How well do first-principles methods describe Sc2FeRh5B2 (P4/mbm)?

Volume: calculated: r2SCAN 13.09 Å³/atom; PBE 13.3 Å³/atom | measured: 13.13 Å³/atom (diffraction)
Lattice constant a: calculated: PBE 9.287 Å; PBEsol 9.174 Å; r2SCAN 9.27 Å | measured: 9.284 Å (298 K)
Net moment: calculated: r2SCAN 0.475 μB/atom; PBE 0.424 μB/atom | measured: 0.33 μB (saturation moment per atom, ordered Ti3Co5B2 type, maximum measured value)
Lattice constant c: calculated: PBEsol 3.049 Å; PBE 3.086 Å; r2SCAN 3.047 Å | measured: 3.057 Å (diffraction)